First-principles data

- 1T-TaSe2, under biaxial strain of -1.5% in the (0001) plane: r²SCAN+rVV10 V/N 21.7 Å3/atom; vs experiment: unstrained TaSe2 (P63/mmc): volume 21.58 Å³/atom (diffraction)
- Ba2SrTi3O9 (space group Cmmm): AM05+U me* 0.60 mₑ
- WZ InP, +4.5% shear deformation between [11-20] and [1-100]: GGA-PBE average nearest-neighbour interatomic distance 2.566 Å, min. P–1NN distance 2.566 Å, maximum first-shell P–neighbour separation r_max 2.592 Å
- GeSb2Te4, sheet: GGA-PBEsol ionisation energy 4.84 eV
- Ag5AuIn2 (space group C222, No. 21), -0.8% strain applied along the [010] axis: GGA-PBE (remark: doubtful: the k-mesh, or the interpolation on it, may be too coarse) DOS within ~0.2 eV of EF 0.302 states/eV per atom
- Hf3N2O3 (space group Cmcm), at 6 GPa: GGA-PBE hole effective mass (harmonic mean over directions) 0.978 mₑ
- W3O8 (space group Cmmm, No. 65), under biaxial strain of -0.75% in the (001) plane: AM05 DOS within ~0.4 eV of EF 0.305 states/eV per atom, energy relative to the unstrained structure 2.961 meV atom⁻¹, half-trace of the in-plane stress tensor (compression negative) -6.008 GPa
- fluorite-type SiO2 (space group Fm-3m, No. 225): GGA-PBEsol E − E(C2/c) 1067 meV atom⁻¹